DFT results

TASK gives InScN2 (space group No. 115) a CBM effective mass of 0.30 mₑ.
r²SCAN gives Cu2AlGaTe4 (space group I-4) a CBM effective mass of 0.23 mₑ.
SOGGA predicts that BiHgRbBr3Cl3 (space group No. 1) has a calculated bandgap of 2.7 eV.
PET-OMAD-S+D3(BJ) (machine-learned potential) predicts that cubic GaP has a mean atomic volume of 20 Å3/atom. When GaP (F-43m) is measured, the volume is 20.24 Å³/atom (diffraction).
GGA-PBEsol gives AuBaGe3 (space group No. 107) (fixed BaIrGe3 cell) an ab-plane electron-phonon resistivity at room temperature of 9.763 μΩ cm, a c-axis electron-phonon resistivity at room temperature of 54.13 μΩ cm, a total EPC strength λ of 0.294 and an electron mean free path (EMFP) at room temperature of 14.62 nm.
rVV10 predicts that CrIrTe (space group Cmcm) (+2.4% shear strain between [010] and [001]) has a D(E) averaged from about 0.2 eV below to about 0.2 eV above EF of 0.432 states/eV per atom, an energy relative to the unstrained structure of 1.069 meV/atom and a τ of 0.684 GPa.
EAM (force field) predicts that W5AlTa4 (space group No. 123) (biaxially strained by +1% in the (001) plane) has an energy relative to the unstrained structure of 3.305 meV/atom and a mean biaxial stress (tension positive) of 3.155 GPa.
r²SCAN+D4 gives K2NiF4-type Ca2SiO4 (space group No. 139) (biaxially strained by -1% in the (100) plane) a calculated Eg^dir of 5.738 eV.